First-principles data

According to DFT-PBEsol, a (100) thin film of Al4Sr (≈11 Å thick, Al → Sn substitution at the outermost Al sites) has an avg. NN distance rNN of 2.840 angstrom, an out-of-plane distance between the outermost atoms of 9.837 angstrom and a minimum distance d_min from a substitution site to any atom in the rest of the slab of 2.821 angstrom. According to PET-OMat-S+D3(BJ) (machine-learned potential), BiSb3Se2Te4 in No. 6 has a ΔHf of -0.18 eV atom⁻¹. At the AM05 level, a Ba2N(11-20) slab in No. 166 (t_film = 7.9 Å) (remark: doubtful: it includes the strain energy of another functional's geometry) shows a surface energy σ of 0.47 J/m². According to DFT-r2SCAN, Ag-site Au (next to 12 Ag) in Ag7Li in No. 225 (substituted fraction x = 1/28) has a DOS within ~0.4 eV of EF of 0.273 states/eV per atom. At the DFT-PBE level, SnGe2O6 in C2 shows a ΔHf of -1.53 eV atom⁻¹. At the DFT-PBEsol level, AlLi7Ca4 in No. 10 (remark: doubtful) shows an energy relative to the composition-weighted average of CaAl2 and CaLi2 in their Fd-3m forms of 2.722 meV atom⁻¹. At the PBE+D2 level, a zinc-blende SiGe(110) slab (slab thickness 3.9 Å, H-passivated) shows a theoretical minimum vertical band gap of 2.164 eV. According to PBEsol+U, CoNaF4 in No. 65 has a net magnetization of 0.67 μB per atom. At the DFT-PBE level, Rb-site K (17-fold site) in Sn2Au7Rb4 in No. 166 (substituted fraction x = 1/8) shows a ΔE_sub of 0.04 eV. At the DFT-PBE level, HfTiGe2Si2 in C2 (remark: doubtful: it includes the strain energy of another functional's geometry) shows a ΔHf of -0.43 eV atom⁻¹. According to DFT-PBE, neutral antisite In on the Mn sublattice in InMn2LiTe4 in No. 121 (32-atom supercell) (remark: doubtful: the moment doesn't fit the electron count, so bands are partly filled on this k-mesh) has a theoretical width of the largest electronic gap close to EF of 0.669 eV and a theoretical energy gap between occupied and unoccupied states of 0.000 eV. According to PET-OMat-S (machine-learned potential), NaLiSb2Se4 in Cm has a ΔHf of -0.62 eV atom⁻¹. According to DFT-r2SCAN, N-site Cl in Al6C3N2 in No. 166 (substituted fraction x = 1/6) (remark: doubtful: it includes the strain energy of another functional's geometry) has a ΔE_sub of 4.47 eV. At the PBEsol0 level, LiGe2N3 in Cmc21 shows a theoretical band gap of 5.04 eV. In the lab, it shows a band gap of 4.16 eV. According to GFN1-xTB (tight binding), B4PN3 in Pm-3m has a theoretical band gap of 0.00 eV. At the PET-OMat-S (machine-learned potential) level, Mn6MgGe6 in No. 191 shows a mean atomic volume of 14.3 A^3/atom.